Calculated properties

Within DFT (LDA), GeSi3O8 (P2/m) is found to have an electron effective mass of 0.48 m₀. Nb3TaCo4 (P4/mmm) was studied in MACE-MPA-0 (machine-learned potential) (remark: doubtful: it relaxed to a cell whose proportions differ from the given one's by over 8%), where its mean atomic volume equals 14.4 A^3/atom. GdSb2 (P4/nmm) was studied in PET-OMat-S (machine-learned potential), where its mean atomic volume equals 28.4 A^3/atom. Within DFT-r2SCAN, Fr2AsOF5 (I4mm) (under uniaxial strain of -2.4% in the [110] direction, other dimensions fixed) is found to have an electron effective mass of 0.66 m₀. Pt3SeS3Te2 (P3m1) (P3m1 order with 0% unlike pairs) was studied in rev-vdW-DF2, where its mean atomic volume equals 20.5 A^3/atom. moncheite (platinum ditelluride) (+2% biaxial strain parallel to (0001)) was studied in DFT-r2SCAN, where its mean atomic volume equals 26.1 A^3/atom. As measured, unstrained PtTe2 (P-3m1) has a volume of 24.43 Å³/atom (diffraction). Within DFT-PBEsol, Mn5In (Cmmm) (under uniaxial strain of +2% in the [010] direction) is found to have an electronic density of states near the Fermi level (within about 0.2 eV) of 0.982 states/eV per atom, a spin polarisation of the electronic states near the Fermi level of 2.43 %, a largest atomic spin magnetic moment of 3.120 Bohr magnetons, an energy difference ΔE with respect to the unstrained lattice of 1.950 meV/atom and an applied uniaxial stress (σ > 0 for tension) of 2.719 GPa. Zr5Ga6 (Cmmm) was studied in PET-MAD-S 1.6 (machine-learned potential) (remark: without LO-TO splitting), where its top zone-centre optical mode equals 306 cm-1. Within DFT (LDA), PtCo5 (P-62m) (remark: doubtful) is found to have a MAE (positive for easy axis) of 0.100 meV/atom and a Ku of 1.463 MJ/m³. In5GaTe8 (I-4) (under uniaxial strain of -1.5% in the [001] direction) was studied in DFT-PBEsol, where its electronic density of states near the Fermi level (within about 0.4 eV) equals 0.280 states/eV per atom, its energy difference ΔE with respect to the unstrained lattice equals 0.716 meV/atom and its applied uniaxial stress (σ > 0 for tension) equals -0.487 GPa. Within DFT-HSE06, Mg2VO3 (C2/m) is found to have a calculated band gap Eg of 2.88 eV. Y3LuSc2O9 (P3m1) was studied in DD-PBE0, where its calculated band gap Eg equals 5.32 eV. Within DFT-r2SCAN, Mg3Al2O6 (R3m) is found to have an a of 3.137 Å, a c-axis lattice parameter of 40.39 Å, a calculated density of 3.226 g/cm³ and a mean nearest-neighbour (NN) spacing of 1.916 Å. ZnO (R3m) (-3% biaxial strain in the (10-10) plane, other dimensions held) was studied in PBEsol+D3, where its hole eff. mass (directional harmonic avg.) equals 0.485 m₀. In experiments on unstrained ZnO (P63mc), the hole mass is 0.59 m_e (overall value). LuNiGa5 (P4/mmm) (+1.5% biaxial strain in the (001) plane) was studied in DFT-r2SCAN, where its calculated band gap Eg equals 0.00 eV. rhombohedral lanthanum cobalt oxide was studied in DFT-r2SCAN, where its a equals 5.428 Å, its c-axis lattice parameter equals 12.96 Å, its calculated density equals 7.405 g/cm³, its mean nearest-neighbour (NN) spacing equals 2.024 Å, its shortest center-to-vertex distance in the Co coordination polyhedron equals 1.928 Å and its longest Co–neighbour distance in the first coordination sphere equals 1.928 Å. Measurements on LaCoO3 (R-3c) find a = 3.824 Å (perovskite) and a density of 7280 kg/m³, or 7.28 g/cm³ (298 K, from lattice constants).